- trigonal ordered Sn0.375Si0.625C (No. 156), pressure: 1 GPa: r²SCAN+rVV10 cell volume per atom 13.0 Å^3/atom
- BeZnSnGeP4 (Ama2): PET-MAD-S 1.6 (machine-learned potential) cell volume per atom 20.1 Å^3/atom
- monoclinic CCl3F3Si (No. 12), +1.6% uniaxial deformation along [100]: HSE06+D3 cell volume per atom 22.2 Å^3/atom [lab value: unstrained CCl3F3Si (C2/m): volume 21.24 Å³/atom (diffraction)]
- monoclinic ordered Hf0.5Zr0.25Ti0.25N (No. 12), -2% uniaxial deformation along [100]: DFT (PBEsol) cell volume per atom 11.0 Å^3/atom
- tetragonal CoNi6Ga (No. 123): DFT (PBEsol) cell volume per atom 10.7 Å^3/atom
- Sr2PtAuGa12 (I4/mmm), +3% biaxial strain in the (100) plane: DFT (PBEsol) cell volume per atom 20.1 Å^3/atom
- monoclinic C4H4S2 (No. 4): r²SCAN+rVV10 cell volume per atom 13.5 Å^3/atom
- tetragonal Zr3Pd4Sb4 (No. 121): PET-MAD-S 1.6 (machine-learned potential) cell volume per atom 23.0 Å^3/atom
- hexagonal TiCr2AlC2 (No. 194): SevenNet-0 (machine-learned potential) cell volume per atom 11.0 Å^3/atom
- tetragonal TiNi6As (No. 123): DFT (PBEsol) cell volume per atom 11.2 Å^3/atom
- scheelite-type PbWO4 (No. 88): DFT (r2SCAN) cell volume per atom 15.1 Å^3/atom [lab value: volume 15.04 Å³/atom (290 K, diffraction)]
- Mg2PbSnTe4 (P2/m): PET-OMat-S (machine-learned potential) cell volume per atom 30.4 Å^3/atom
- tetragonal Sr2Ca2Sb2Te (No. 139): DFT (PBEsol) cell volume per atom 37.6 Å^3/atom
- orthorhombic Fe2CoNiGe8 (No. 71), (010)-plane biaxial strain: -1.6%: SevenNet-0 (machine-learned potential) cell volume per atom 16.7 Å^3/atom
- tetragonal Cd5OTe4 (No. 119), pressure: 1.5 GPa: DFT (r2SCAN) cell volume per atom 29.3 Å^3/atom
- V3B2 (P4/mbm), -1.6% biaxial strain in the (001) plane: DFT (PBEsol) cell volume per atom 9.5 Å^3/atom [lab value: unstrained V3B2 (P4/mbm): volume 10.02 Å³/atom (diffraction)]
- trigonal Na3Cu3Zn2NiO6 (No. 157): PET-OMat-S (machine-learned potential) cell volume per atom 12.6 Å^3/atom
- orthorhombic Cs2GeClBr3 (No. 71), (001)-plane biaxial strain: -1%: DFT (PBEsol) cell volume per atom 35.5 Å^3/atom
- cubic perovskite SrNbO3: DFT (PBEsol) cell volume per atom 13.0 Å^3/atom [lab value: SrNbO3 (Pnma): volume 13.07 Å³/atom (diffraction)]
- hexagonal Sr3Pt (No. 182): MACE-MPA-0 (machine-learned potential) cell volume per atom 42.8 Å^3/atom
- tetragonal ordered Sn0.25Ge0.5Si0.25C (No. 82): GFN1-xTB (tight binding) cell volume per atom 12.2 Å^3/atom
- trigonal Pt3HfTeSe7 (No. 156), pressure: 1 GPa: rev-vdW-DF2 cell volume per atom 22.0 Å^3/atom
- α-CF4, pressure: 3 GPa: HSE06+D3 (remark: doubtful: the pseudopotential, basis or grid may have caused an error) cell volume per atom 10.9 Å^3/atom [lab value: CF4 (C2/c) at ambient pressure: volume 13.32 Å³/atom (diffraction)]
- orthorhombic HfZrNi2Au (No. 65), (001)-plane biaxial strain: +1%: PET-OMat-S (machine-learned potential) cell volume per atom 16.4 Å^3/atom
- trigonal CoAg2PdIn2 (No. 156): PET-OMat-S (machine-learned potential) cell volume per atom 17.4 Å^3/atom
- rhombohedral Ti3TaC2N2 (No. 166): GFN1-xTB (tight binding) cell volume per atom 9.1 Å^3/atom
- trigonal Ir2AgCuAl6 (No. 156): MACE-MPA-0 (machine-learned potential) cell volume per atom 16.0 Å^3/atom
- Sc6AgTeSe (P-62m): DFT (r2SCAN) cell volume per atom 21.6 Å^3/atom
- Pd2Al3 (P63/mmc): hybrid DFT (HSE06) cell volume per atom 16.9 Å^3/atom
- Ca2LaYAl4Si4 (C2/m): MACE-MPA-0 (machine-learned potential) cell volume per atom 22.2 Å^3/atom
- Mn3WO8 (P2): SevenNet-l3i5 (machine-learned potential) (remark: not the ground state) cell volume per atom 10.8 Å^3/atom
- InGa6P4Sb3 (Cm), +1.5% uniaxial strain along [010]: SevenNet-l3i5 (machine-learned potential) cell volume per atom 25.2 Å^3/atom